Simulation summary

According to r2SCAN+U, Cu₂CdO₄ (I4₁/a) has an incompressibility of 149 GPa.

At the DFT (r2SCAN) level, Sc4SeS4 (C2/m) shows a crystal density of 3.52 g cm⁻³, a ΔE vs. competing phases of 43 meV atom⁻¹, an energy of cohesion of 5.51 eV per atom and an electronic density of states at the Fermi level N(EF) of 0.44 per eV per atom.

According to DFT (r2SCAN), a W₁₅MnB₁₆(001) slab (C2) has a vacuum work function of 4.60 eV.

According to DFT (r2SCAN), Ca₃Pt₂Zn₂P₄ (P3̄m1) has a volume of 19.6 A^3/atom.

According to r2SCAN, harmonic, Ca₇Cu₁₆MnS₁₆ (P3̄m1) (element: Mn) has a frequency of the lowest-lying optic mode at the Brillouin-zone centre (r²SCAN, imaginary taken as negative) of 43 1/cm, an ω_max(Γ) (r2SCAN, no LO-TO splitting) of 349 1/cm, a lowest cell-doubling phonon frequency (r2SCAN, negative if imaginary) of 29 1/cm, a largest imaginary phonon frequency (r2SCAN, given as negative, 0 if none) of 0 1/cm, a maximum phonon frequency (r2SCAN) of 352 1/cm and a r2SCAN phonon frequency averaged over all modes of 173 1/cm.

At the DFT (r2SCAN) level, NiNb2O6 (P42/mnm) shows a volume of 11.3 A^3/atom. In experiments on NiNb2O6 (Pbcn), the volume is 11.09 Å³/atom (diffraction).

According to r2SCAN+rVV10, Mg2HgCd2Se5 (I-4m2) has a volume of 27.6 A^3/atom.

According to DFT (r2SCAN), TiMn₂B₄ (Immm) has a magnetic moment per atom of 0.66 μB/atom.

According to r2SCAN+rVV10, Ba₂In₅As₅ (Pnma) has a volume of 28.3 A^3/atom. Experiment gives it a volume of 28.03 Å³/atom (293 K, diffraction).

According to DFT (r2SCAN), the (001) surface of La11Ga20SbO48 (F222) has a surface energy γ of 1.30 J/m².

According to r2SCAN+U+rVV10, Ca2MnF6 (P42/mnm) has a computed minimum direct band gap of 4.31 eV.

According to OFR2, CsCl-type FeCo has a crystal density of 8.56 g cm⁻³ and an electronic density of states at the Fermi level N(EF) of 0.63 per eV per atom. When it is measured, the density is 8.23 g/cm³ (wairauite, calculated from X-ray cell).

According to r2SCAN+rVV10, La5Sb3 (P63/mcm) has a G of 31 GPa and a Young's modulus (Y) of 79 GPa.

At the the study of adsorption in HSE06 (starting from r2SCAN's structures) level, a BaAg₃F₆(021) slab (Cmmm) shows a HSE06 adsorption energy of CO of 0.01 eV.

At the DFT (r2SCAN) level, Sr2HoBiO6 (P21/c) shows an E_form of -2.69 eV per atom.

According to DFT (r2SCAN), Ag₈Ga(BC₄N₄)₇(CN)₄ (R3) (treated as non-magnetic) has a volume of 19.1 A^3/atom.

At the HSE06, as a correction to r2SCAN+rVV10 level, a Sr₂GaSbO₆(111̄) slab (C2/m) (remark: from the mean of two faces 2.1 eV apart; about 2.1 eV more on a face of like energy) shows a HSE06 ionisation potential (IP) of 5.97 eV and an EA (HSE06) of 2.66 eV.

At the DFT (r2SCAN) level, 3C-silicon carbide (F4̄3m) shows an optical dielectric constant calculated with r2SCAN of 6.52. In experiments on SiC (F-43m), the electronic permittivity is 6.38 (3C, infrared transmission).

At the the study of a defect (r2SCAN, against HSE06's band edges, with one trapped carrier's self-interaction removed) level, a N_S center in Er₂ZnS₄ (Pnma) shows a defect formation energy at mid-gap on the lowest-energy site under the most favorable growth conditions of 1.00 eV.

According to DFT (r2SCAN), ordered Zr₀.₇₅Ti₀.₂₅N (Pm3̄m) has an incompressibility of 262 GPa.

According to DFT (r2SCAN), Mn₃Ru₂Si₃ (P6₃/mcm) has a volume of 13.6 A^3/atom.

According to r2SCAN+rVV10, TiSn₂Se₄ (Pbam) has a magnetic moment per atom of 0.00 μB/atom.

At the hybrid DFT (HSE06) level, half-Heusler TmNiSb (remark: 4f levels left out) shows a computed band gap of 0.40 eV. As measured, it has a band gap of 0.26 eV (polycrystal, 97% dense, Arrhenius fit of the intrinsic resistivity above 750 K).

At the DFT (r2SCAN) level, Au7CdAl2 (I4/mmm) shows a volume of 18.2 A^3/atom.

At the hybrid DFT (HSE06) level, a Va_O× center in LiNdGeO₄ (Pbcn) (at the O-rich extreme) shows a defect formation enthalpy ΔHf of 4.17 eV.

At the r2SCAN+rVV10 level, AgHg₂BS₄ (I4̄) shows a G of 18 GPa and a Young's modulus (Y) of 51 GPa.

At the DFT (r2SCAN) level, a TlLuTe₂(0001) slab (R3̄m) shows a surface energy γ of 0.19 J/m².

According to hybrid DFT (HSE06), BaErAl₃SiO₃N₄ (P6₃mc) (remark: 4f levels left out) has a computed band gap of 3.90 eV.

At the r2SCAN+rVV10, against HSE06's band edges level, a Hᵢ center in ScSeBr (Pmmn) shows a depth of the defect's deepest level from the nearer band edge of 0.89 eV, an EC − ED of 0.89 eV, an acceptor ionisation energy (EA − EV) of 1.48 eV and a ΔE_form(H_i, q = +1) at the VBM of 0.54 eV.

According to DFT (r2SCAN), Cu₇Zn₄Ge (P1) has a crystal density of 8.67 g cm⁻³, a ΔE vs. competing phases of 32 meV atom⁻¹, an energy of cohesion of 3.14 eV per atom and an electronic density of states at the Fermi level N(EF) of 0.26 per eV per atom.

At the TASK level, LaGeSbO₆ (P312) shows a computed TASK band gap indirectness (E_dir − Eg) of 0.23 eV.

At the DFT (r2SCAN) level, Pr₃TmO₆ (R3̄) shows an E_form of -3.69 eV per atom.